DFT results

1. AcPtGe2 (space group Cmcm, #63): r²SCAN crystal density 10.52 g cm⁻³, cohesive energy of the solid 5.22 eV per atom, electronic density of states at the Fermi level N(EF) 0.336 per eV per atom
2. V2O5 (space group C2/m, #12): HSE06 calculated band-gap energy 3.42 eV [measured: V2O5 (Pmmn): optical gap = 2.31 eV (powder, diffuse reflectance)]
3. AgBSe2 (space group I-42d, #122): HSEsol volume per atom 18.5 Å³ per atom
4. α-Cs3Sb2Cl9 (space group P-3m1): HSE06 calculated band-gap energy 2.98 eV [measured: optical gap = 2.86 eV (295 K, UV-vis absorption)]
5. BaS2O7 (space group P-1): HSE06 calculated band-gap energy 7.35 eV
6. KMnScSe3 (space group Cmcm, #63): r2SCAN+rVV10 largest atom-resolved magnetic moment 4.03 μ_B, spontaneous magnetization 0.00 T, energetic preference for ferromagnetism over the lowest-lying alternative ordering -107 meV per magnetic atom
7. Ca7Fe2O10 (space group R-3m, #166): r2SCAN+U crystal density 3.63 g cm⁻³, formation energy with respect to competing phases 33 meV atom⁻¹
8. KWF7 (space group R3m, #160): PBE ΔHf -2.75 eV per atom
9. HgO (space group P3_112, #151): r2SCAN+D4 net magnetization 0.00 μB per atom
10. NiAs-type MnSe: r2SCAN+rVV10 crystal density 5.72 g cm⁻³, formation energy with respect to competing phases -199 meV atom⁻¹, cohesive energy of the solid 4.01 eV per atom [measured: MnSe (Fm-3m): density = 5.55 g/cm³ (288 K); MnSe (α, Fm-3m): cohesive energy = 697.5 kJ/mol (298 K, mass spectrometry)]
11. Rb2MgCrF6 (space group P4/mmm), transition: Néel: r2SCAN+U fit to orders, Monte Carlo T_N from exchange constants fitted to spin-configuration energies 9 K
12. Ag2PdBr6 (space group P-31m, #162): HSEsol calculated band-gap energy 0.63 eV
13. Li4BN2H (space group Immm, #71), no spin: r²SCAN ΔHf -0.82 eV per atom
14. CuMnF4 (space group Pmc2_1, #26): r2SCAN+U volume per atom 13.3 Å³ per atom
15. Co2Ni2Be (space group I4/mmm, #139): r²SCAN largest atom-resolved magnetic moment 1.99 μ_B, spontaneous magnetization 0.00 T, absolute spin polarisation at the Fermi level 0.0 %, energetic preference for ferromagnetism over the lowest-lying alternative ordering -12 meV per magnetic atom
16. Na4SrSI4 (space group Pmmn, #59): r²SCAN net magnetization 0.00 μB per atom
17. RuAs2Te (space group P-1, #2): r²SCAN crystal density 7.38 g cm⁻³, formation energy with respect to competing phases 45 meV atom⁻¹, cohesive energy of the solid 3.89 eV per atom
18. Sc2ZnGe (space group Amm2): r²SCAN crystal density 4.88 g cm⁻³, cohesive energy of the solid 4.02 eV per atom, electronic density of states at the Fermi level N(EF) 0.603 per eV per atom
19. RbVBr3 (space group P6_3/mmc, #194), element: V: PBEsol+U+V average Hubbard interaction ⟨U⟩ by the linear-response (LR) method 5.03 eV, mean extended Hubbard parameter V for metal–ligand pairs (linear response) 0.08 eV, d character of the VBM (PBEsol+U+V) 44 %
20. Cs4IO(IO3)3 (space group P1, #1): r2SCAN+rVV10 ΔHf -1.08 eV per atom
21. Y4AsP2 (space group P2/m, #10): PBE net magnetization 0.00 μB per atom
22. UNiGe (space group Imm2, #44): r²SCAN largest atom-resolved magnetic moment 2.17 μ_B, spontaneous magnetization 0.00 T, absolute spin polarisation at the Fermi level 0.0 %, energetic preference for ferromagnetism over the lowest-lying alternative ordering -66.4 meV per magnetic atom
23. MnMoO4 (space group I4_1md, #109): r2SCAN+U ΔHf -1.98 eV per atom [measured: MnMoO4 (C2/m): formation enthalpy = -1192 kJ/mol (298 K)]
24. KYBe4N4 (space group I4/mcm, #140), temperature: 1600: PET-MAD CTE anisotropy Δα (max − min over a, b and c) between 300 K and 1600 K, from MD using a universal MLIP 31.6 ppm/K